{"compound": "ordered Mg1.5Hg0.5Au", "space_group": "P4/mmm", "method": "r²SCAN", "net moment [μB per atom]": 0.00}
{"compound": "RhRuLaP2", "space_group": "P4/nmm", "method": "r²SCAN", "shear modulus [GPa]": 49, "Young's modulus [GPa]": 130}
{"compound": "HfThBr2Cl6", "space_group": "C2", "method": "HSE", "theoretical least direct gap [eV]": 3.12}
{"compound": "CrFeF6", "space_group": "R-3", "method": "GGA-PBE", "largest atomic moment [μB]": 3.83, "magnetisation [T]": 0.22, "lead of parallel spins over the best other order [meV per magnetic atom]": -128}
{"compound": "Ti3Co3SiB2", "space_group": "P-62m", "method": "r²SCAN", "volume [Å³ per atom]": 11.0}
{"compound": "NbSc2LiO6", "space_group": "Pmn21", "method": "r²SCAN", "density [g/cm³]": 4.09, "energy above competing phases [meV/atom]": 12, "cohesive energy [eV/atom]": 6.63}
{"compound": "NbReO4Cl4", "space_group": "Cm", "method": "r²SCAN+rVV10", "density [g/cm³]": 3.96, "energy above competing phases [meV/atom]": -9, "cohesive energy [eV/atom]": 4.87}
{"compound": "RuRb2Cs2O4", "space_group": "C2/m", "method": "r²SCAN", "density [g/cm³]": 4.88, "cohesive energy [eV/atom]": 3.64}
{"compound": "Y3LaS6", "space_group": "P21/m", "method": "r²SCAN", "bulk modulus [GPa]": 75}
{"compound": "iron(II) pyrophosphate (Fe2P2O7)", "space_group": "P21/c", "method": "r²SCAN+U", "volume [Å³ per atom]": 10.9, "observed": "volume 11.11 Å³/atom (298 K, diffraction)"}
{"compound": "CrScC2", "space_group": "Pmmn", "method": "GGA-PBE", "density [g/cm³]": 4.89, "energy above competing phases [meV/atom]": 35, "cohesive energy [eV/atom]": 6.31, "states at Fermi level [per eV per atom]": 0.31}
{"compound": "AuCu3-type In3Tm", "method": "r²SCAN", "density [g/cm³]": 8.90, "energy above competing phases [meV/atom]": -81, "states at Fermi level [per eV per atom]": 0.46}